Task: estimate the r2SCAN+U result for BaCu2Ge2O7 [Pnma].
Answer: volume 14 Å³/atom
Experimentally, it has a volume of 13.83 Å³/atom (diffraction).

Q: What does r2SCAN meta-GGA give for SrPd4Ga8 [I4/mmm]?
A: The volume is 17 Å³/atom.

Q: What does r2SCAN meta-GGA give for NiPt2Ag [R-3m]?
A: The volume is 15 Å³/atom.

Q: What does r2SCAN+rVV10 give for hexagonal W₂MoTe₄Se₂ [No. 187]?
A: The volume is 25 Å³/atom.

Task: estimate the r2SCAN meta-GGA result for trigonal Pt₂Ga₂Al [No. 164].
Answer: volume 16 Å³/atom

Q: What does r2SCAN meta-GGA give for HfZr2NiPd3As4 [Pm]?
A: The volume is 18 Å³/atom.

Task: estimate the r2SCAN meta-GGA result for rhombohedral Pu(BH₄)₂ [No. 166].
Answer: volume 8 Å³/atom

Q: What does r2SCAN+rVV10 give for hexagonal AsF₅ (arsenic pentafluoride) [No. 194]?
A: The volume is 14 Å³/atom.
As measured, it has a volume of 15.42 Å³/atom (diffraction).

Task: estimate the r2SCAN+U result for Ba3InPu2O9 [P1].
Answer: volume 16 Å³/atom

Q: What does r2SCAN meta-GGA give for orthorhombic Mg₃Pt₂Zn [No. 65]?
A: The volume is 16 Å³/atom.

Task: estimate the r2SCAN meta-GGA result for monoclinic Na₂UTiN₄ [No. 10].
Answer: volume 13 Å³/atom

Task: estimate the r2SCAN meta-GGA result for tetragonal Pd₅Sn₇ [No. 107].
Answer: volume 21 Å³/atom

Task: estimate the r2SCAN meta-GGA result for tetragonal MnRuAl₂ [No. 123].
Answer: volume 14 Å³/atom

Task: estimate the r2SCAN+rVV10 result for triclinic RbUH₂Br₈ [No. 2].
Answer: volume 33 Å³/atom

Task: estimate the r2SCAN meta-GGA result for monoclinic Sc₆AuIn₃ [No. 11].
Answer: volume 22 Å³/atom

Task: estimate the r2SCAN meta-GGA result for orthorhombic RbPuRuO₆ [No. 74].
Answer: volume 16 Å³/atom